DFT results

At the r2SCAN level, Li7Co3Mn2O12 (space group C2/m) shows a largest atomic spin magnetic moment of 2.860 μ_B.

According to PBE+U, GdMnSb3 (space group Pbcm) has a largest atomic spin magnetic moment of 6.910 μ_B.

At the r2SCAN level, Ba2 O6 Ru1 Zr1 (space group P4/mmm) (remark: doubtful) shows a largest atomic spin magnetic moment of 1.563 μ_B.

As measured, unstrained SrMnO3 (4-layer polytype, C2221) has an ordered moment of 2.27 μB (for Mn, neutron powder diffraction). At the PBE level, low-temperature 4H-SrMnO3 (-1.5% isotropic strain within the (001) plane) (remark: not the ground state) shows a largest atomic spin magnetic moment of 2.744 μ_B.

According to PBE, La5 Ru3 V2 (space group I213) has a largest atomic spin magnetic moment of 1.650 μ_B.

According to vdW-DF-cx, CuInF4 (space group R-3m) has a largest atomic spin magnetic moment of 0.141 μ_B.

At the PBE+U level, BaSr3Cr4O12 (space group P1) shows a largest atomic spin magnetic moment of 2.080 μ_B.

At the vdW-DF-cx level, Fe2 O14 P4 Sr1 (space group P-1) (+1.5% isotropic strain within the (001) plane) (remark: not the ground state) shows a largest atomic spin magnetic moment of 4.090 μ_B.

At the PBE level, Eu3 Ga1 O1 (space group Pm-3m) (+3% [111] uniaxial strain, lateral dimensions fixed) shows a largest atomic spin magnetic moment of 6.600 μ_B, a strain energy of 5.317 meV/atom and a uniaxial stress (tension positive) of 2.464 GPa.

When Mn1 O4 Sr2 (K2NiF4 type, I4/mmm) at ambient pressure is measured, the ordered moment is 2.42 μB (for Mn, along c, neutron diffraction). According to PBE, Mn1 O4 Sr2 (space group I4/mmm) (under 6 GPa pressure) has a largest atomic spin magnetic moment of 2.600 μ_B.

According to PBE+U, Ga1 Gd3 Pd5 (space group Imma) has a largest atomic spin magnetic moment of 6.930 μ_B.

In the lab, FePO4 (Pnma) shows an ordered moment of 4.15 μB (for Fe, at 2 K, by neutron diffraction, on a powder). At the PBEsol level, α-quartz-type FePO4 (space group P3121) (-1% isotropic strain within the (11-20) plane) (remark: not the ground state) shows a largest atomic spin magnetic moment of 3.960 μ_B, a strain energy of 0.749 meV/atom and a mean in-plane normal stress in the tension-positive convention of -0.507 GPa.

At the PBE level, Al2 Au2 Eu1 K1 (space group Cm) shows a largest atomic spin magnetic moment of 6.773 μ_B.

At the LDA level, Al1 Fe2 Mn1 (space group R-3m) shows a largest atomic spin magnetic moment of 1.963 μ_B.

At the r2SCAN level, K4CaNi3F12 (space group Cmmm) shows a largest atomic spin magnetic moment of 1.770 μ_B.

According to r2SCAN, Li3 Nb1 Ni2 O6 (space group C2/m) has a largest atomic spin magnetic moment of 1.650 μ_B.